Be1 Rb1 Sb1 (P-6m2) | HSEsol | calculated band gap 1.29 eV
Ba2 Hf1 O6 Zr1 (Fm-3m) | GW (G0W0@r2SCAN) | calculated band gap 5.06 eV
Rb2PbZnF6 (Fm-3m), at 5 GPa | HSE06 | calculated band gap 5.44 eV
Ge1 Si2 (I41/amd), +1% uniaxial strain along [100] | TASK | calculated band gap 0.80 eV
stannite-type Cu2CdSiTe4 | HSE06 | calculated band gap 1.32 eV
AgPS (Pnma), at 4.5 GPa | HSE06 | calculated band gap 0.81 eV
Sr2ZnO2Br2 (C2/m), +1% biaxial strain in the (100) plane | PBEsol | calculated band gap 3.60 eV
GaB2P3 (P3m1), at 16 GPa | LAK | calculated band gap 0.17 eV
Ru2 Sn1 Zr1 (Fm-3m) | HSE06 (remark: doubtful) | calculated band gap 0.51 eV
B2 Ba1 S5 Sr1 (P1) | DSH | calculated band gap 4.63 eV
Al2 Ga1 N3 (P4/nmm) | DD-RSH-CAM | calculated band gap 4.47 eV [measured: Al2 Ga1 N3 (alloy, P63mc): band gap = 4.87 eV (film, optical transmittance and reflectance)]
Ca5Se4Te (I4/m) | v2-sregTM | calculated band gap 2.11 eV
Al3 Co2 Pd1 (P-3m1) | r2SCAN+SOC | calculated band gap 0.00 eV
Cd4 Hg2 S4 Se1 Te1 (P1), +4.5% biaxial strain in the (001) plane | SCAN | calculated band gap 0.21 eV
Fr2CaTe2 (Ibam) | DD-PBE0 | calculated band gap 3.31 eV
AgHg2InSe2S2 (Cm) | TPSS | calculated band gap 0.00 eV